ScV6Sn6 (P6/mmm): calculated and measured properties

### Band gap
| source | value | notes |
|---|---|---|
| DFT (r2SCAN) | 0.00 eV | calculated |
| experiment | 0 eV | metallic, no gap |

### Lattice constant a
| source | value | notes |
|---|---|---|
| DFT-PBE | 5.466 Å | calculated |
| experiment | 5.474 Å | single crystal, 295 K, single-crystal X-ray diffraction |
| experiment | 5.473 Å | 295 K, powder X-ray diffraction |

### Lattice constant c
| source | value | notes |
|---|---|---|
| DFT-PBE | 9.247 Å | calculated |
| experiment | 9.172 Å | 295 K, powder X-ray diffraction |
| experiment | 9.199 Å | single crystal, 295 K, single-crystal X-ray diffraction |